r2SCAN+rVV10 gives Ag2CdS2 [I-42d] a ρ of 5.42 g/cm3, an energy relative to competing phases of 96 meV per atom and an E_coh of 3.05 eV per atom. r2SCAN+rVV10 predicts that KAlMo2O8 [P-3m1] has a shear modulus G of 32 GPa and a Young's modulus of 80 GPa. r2SCAN+U gives RaLaCo2O5 [C2/m] a heat of formation of -2.32 eV per atom. r²SCAN gives KCdP [P63/mmc] a ρ of 3.64 g/cm3, an energy relative to competing phases of -91 meV per atom and an E_coh of 2.25 eV per atom. PET-OMat, Reuss's bound at 300 K (on a structure that the potential relaxed and DFT didn't) gives Li2FeAlO4 [P2/m] a Reuss-averaged bulk modulus B_R at 300 K (ML potential) of 119 GPa. r2SCAN+rVV10 gives BiGaO3 [R3c] a ρ of 9.09 g/cm3, an energy relative to competing phases of 30 meV per atom and an E_coh of 4.55 eV per atom. PBE0 predicts that KCOF3 [Pnma] has a heat of formation of -2.08 eV per atom. r2SCAN+U+rVV10 predicts that Cs2MnPdCl6 [R-3m] has a computed min. direct gap of 1.07 eV. PBE predicts that Li3AlSb2 [I-42d] has a net spin moment of 0.00 μ_B/atom. r2SCAN+U predicts that Li3Ni5O10 [C2/m] has a mean atomic volume of 9.3 Å3/atom. r²SCAN gives LiAlSi2O6 [Ibam] a mean atomic volume of 12.7 Å3/atom. In the lab, LiAlSi2O6 (C2/c) shows a volume of 9.71 Å³/atom (293 K, diffraction). r2SCAN+U gives Cs4Co3FeO8 [Cm] a mean atomic volume of 19.4 Å3/atom. r2SCAN+rVV10 predicts that Ti2NbBr6 [P-1] has a ρ of 4.90 g/cm3 and an E_coh of 4.04 eV per atom. HSE06 gives SrCaMg2Si2 [P21/m] a computed E_gap of 0.32 eV. r2SCANh gives MgCd3(O2)4 [R-3] a net spin moment of 0.00 μ_B/atom. PBE gives BeHBO3 [P21] a ρ of 2.64 g/cm3, an energy relative to competing phases of 22 meV per atom and an E_coh of 5.79 eV per atom. GW (G0W0 from r2SCAN) predicts that Li2(BF4)F [I41/amd] has a computed E_gap of 13.27 eV. PBE predicts that La2O2(TeO3) [P-1] has a mean atomic volume of 17.6 Å3/atom. r2SCAN+U predicts that LiV2O5 [P21/m] has a heat of formation of -2.42 eV per atom. r2SCAN+U predicts that BiMn2O2(PO4) [Pnma] has a maximum atomic magnetic moment μ_max of 4.18 μ_B, a net magnetization of 0.00 T and an energy change from FM to the most stable non-FM ordering of -14 meV per magnetic atom. r2SCAN+rVV10 gives NdInSb2 [Cmcm] (no spin) a heat of formation of -0.76 eV per atom. r²SCAN gives Ni2RhPtSi2 [P-62m] a shear modulus G of 61.9 GPa and a Young's modulus of 171 GPa. r2SCAN+U predicts that Mn5VO8 [C2/m] has a ρ of 4.79 g/cm3. r2SCAN+U gives LiSrCoO3 [P4/mmm] a net spin moment of 0.09 μ_B/atom.